Computed values

Sc7Hf16VN16 (space group Fmmm) | r2SCAN | volume per atom 13.9 Å3/atom
Be32Se31Br (space group P-43m) | r2SCAN | volume per atom 17.3 Å3/atom
C2N4V9 (space group P-3c1) | r2SCAN | volume per atom 9.9 Å3/atom
Ca5Ge3O11 (space group C2/m) | HSE06 | volume per atom 13.8 Å3/atom; vs lab value: Ca5Ge3O11 (P-1): volume = 13.60 Å³/atom (diffraction)
Co3Ge5Si (space group C2/m) | r2SCAN | volume per atom 16.2 Å3/atom
Cd2As2O7 (space group C2/c) | r2SCAN | volume per atom 13.7 Å3/atom; vs lab value: Cd2As2O7 (C2/m): volume = 13.55 Å³/atom (293 K, diffraction)
intermetallic PrYMg6 (space group R-3m) | r2SCAN | volume per atom 25.1 Å3/atom
gadolinium indium oxide Gd3In5O12 (space group Ia-3d) | r2SCAN | volume per atom 14.0 Å3/atom
CdCu4S7Si2 (space group Cc) | r2SCAN | volume per atom 18.4 Å3/atom
magnesium mercury zinc oxide Mg7HgZn56O64 (space group Cm) | r2SCAN | volume per atom 11.9 Å3/atom
lanthanum cobalt germanide La3CoGe3 (space group C2/m) | r2SCAN | volume per atom 24.5 Å3/atom
Bi4GeTe7 (space group P-3m1) | r2SCAN+rVV10 | volume per atom 33.5 Å3/atom